Calculated properties

r2SCAN predicts that Zr$_3$CP in Cmcm, #63 has a small-sphere absorption in water over the 400–700 nm range of 16 μm²/μm³ and a small-sphere absorption in water over the 700–1350 nm range of 5.1 μm²/μm³.

r2SCAN+rVV10 shifted to the HSE06 gap predicts that K2NpTe3 in C2/m has a calculated excess of the optical onset over the energy gap of 0.07 eV, a direct optical absorption onset E$_{onset}$ at 10 μm⁻¹ of 2.01 eV, a direct-transition absorption coefficient α(589 nm) of 18 per μm and a limiting efficiency of a 0.5-micrometre-thick solar cell based on the direct absorption spectrum of 25.7 %.

r2SCAN gives Ti$_5$Ir$_4$Zn in P4/mmm, #123 a density of electronic states at ε$_F$ of 0.98 per eV per atom.

HSE06 predicts that AgZrF$_6$ in P$\bar{1}$, #2 has a calculated direct band gap of 2.97 eV.

r2SCAN predicts that Rb2GdF5 in Pnma has a magnetization M of 0.88 μB per atom.

r2SCAN+rVV10 gives In$_3$Ga$_2$Bi$_4$ in C2/m, #12 a ΔH$_f$ of 0.07 eV atom⁻¹.

r2SCAN gives Ca$_3$MgZn$_8$ in R3m, #160 an average volume of calcium atoms by Bader partitioning of 14.2 Å3, an average volume of magnesium atoms by Bader partitioning of 8.4 Å3 and an average volume of zinc atoms by Bader partitioning of 21.8 Å3.

r2SCAN predicts that Y$_2$PdSn$_4$ in Amm2, #38 has a partial DOS of Y 4d states at E$_F$ per eV and Y atom of 0.44, a partial DOS of Pd 4d states at E$_F$ per eV and Pd atom of 0.15, a partial DOS of Sn 5s states at E$_F$ per eV and Sn atom of 0.027 and a partial DOS of Sn 5p states at E$_F$ per eV and Sn atom of 0.23.

r2SCAN+U+rVV10 predicts that Cs3ZnMn2Cl9 in R3m has a Cl 3p orbital occupancy per atom of 5.7 and a mean energy of the filled chlorine 3p states measured from the valence band edge of -2.15 eV.

r2SCAN predicts that K$_2$Zr(BO$_3$)$_2$ in R$\bar{3}$m, #166 has a hole effective mass in the ab plane of 1.2 m0 and a hole effective mass along c of 30 m0.

r2SCAN+rVV10 gives La$_3$PtNTe in P2$_1$/m, #11 a La 5d orbital occupancy per atom of 1.8, a La 5d-band center vs. E$_F$ (occupied states) of -2.83 eV, a La 4f orbital occupancy per atom of 0.2, a La 4f-band center vs. E$_F$ (occupied states) of -2.58 eV, a Pt 5d orbital occupancy per atom of 8.9 and a Pt 5d-band center vs. E$_F$ (occupied states) of -3.67 eV.

r2SCAN gives Y$_4$BSeS$_2$ in I$\bar{4}$m2, #119 an ε″ (interband, 0.5 eV) of 16, an ε″ (interband, 0.75 eV) of 8.6, an ε″ (interband, 1 eV) of 11, an ε″ (interband, 1.25 eV) of 16, an ε″ (interband, 1.5 eV) of 11 and an ε″ (interband, 2 eV) of 6.5.

r2SCAN predicts that BaRu$_2$P$_2$ in I4/mmm, #139 has an optical reflectivity R at 450 nm of 39 %, an optical reflectivity R at 550 nm of 40 %, an optical reflectivity R at 633 nm of 48 % and an optical reflectivity R at 650 nm of 49 %.

r2SCAN+rVV10 predicts that PtRhTe$_6$ in R$\bar{3}$, #148 has an ε″ (interband, 3 eV) of 17 and an ε″ (interband, 5 eV) of 4.8.

r2SCAN gives LaAu4Sn6 in I-42m a Re(ε) at 633 nm of -9.1 and an imaginary part of the dielectric constant at a wavelength of 633 nm of 29.

r2SCAN+U predicts that NiP$_3$O$_9$ in P$\bar{1}$, #2 has a m$_e$* (2° from [01$\bar{1}$]) of 30 m0.

r2SCAN+rVV10 predicts that Eu$_3$As$_2$S$_8$ in R$\bar{3}$c, #167 has a ΔH$_f$ of -1.24 eV atom⁻¹.

r2SCAN gives Ca$_4$Pt$_2$N in I4/mmm, #139 a cell volume per atom of 22.7 Å^3/atom.

HSE06 gives CoPO$_4$ in C222$_1$, #20 a largest magnitude of the magnetisation integrated over one Co-centred atomic sphere of 2.98 Bohr magnetons and a largest magnitude of the magnetisation integrated over one O-centred atomic sphere of 0.13 Bohr magnetons. Experimentally, CoPO4 (Pnma) has an ordered moment of 3.1 μB (for Co, neutron powder diffraction).

r2SCAN predicts that NaCeAu$_2$P$_2$ in P$\bar{3}$m1, #164 has a solar energy absorption of an opaque layer of 59 %, a daylight transmittance of a 10 nm film of 28 %, a width of the energy range where the principal components of Re ε differ in sign of 0.00 eV and a mean imaginary dielectric constant ε₂ due to interband transitions at wavelengths of 800 to 2500 nm of 8.2.

r2SCAN+rVV10 gives In$_2$SnSe$_4$ in C2/m, #12 a calculated band-gap energy (incl. SOC) of 0.00 eV.

r2SCAN predicts that RhBiSb in P21/c has a Rh 4d orbital occupancy per atom of 8.4, a Rh 4d-band center vs. E$_F$ (occupied states) of -2.82 eV, a Bi 6s orbital occupancy per atom of 1.8, a Bi 6s-band center vs. E$_F$ (occupied states) of -11.27 eV, a Bi 6p orbital occupancy per atom of 3.1 and a Bi 6p-band center vs. E$_F$ (occupied states) of -3.22 eV.

r2SCAN predicts that Mg$_6$Cu$_2$Ag in Immm, #71 has a cell volume per atom of 18.6 Å^3/atom.

r2SCAN+rVV10 predicts that C$_{11}$H$_9$F$_3$RuS in P$\bar{1}$, #2 has a Ru 4d orbital occupancy per atom of 6.8, a mean energy of the filled ruthenium 4d states measured from the valence band edge of -0.78 eV, a C 2p orbital occupancy per atom of 2.7, a mean energy of the filled carbon 2p states measured from the valence band edge of -5.13 eV, a H 1s orbital occupancy per atom of 0.7 and a mean energy of the filled hydrogen 1s states measured from the valence band edge of -6.66 eV.